r²SCAN, from the Fermi surface run on CaLa₄N₄ (I4/m) finished: average plasma frequency = 2.53 eV
HSE06 run on Tl₂Cu₂SnS₄ (Ibam) finished: volume per atom = 23.5 Å3/atom; vs measured: volume = 22.58 Å³/atom (175 K, diffraction)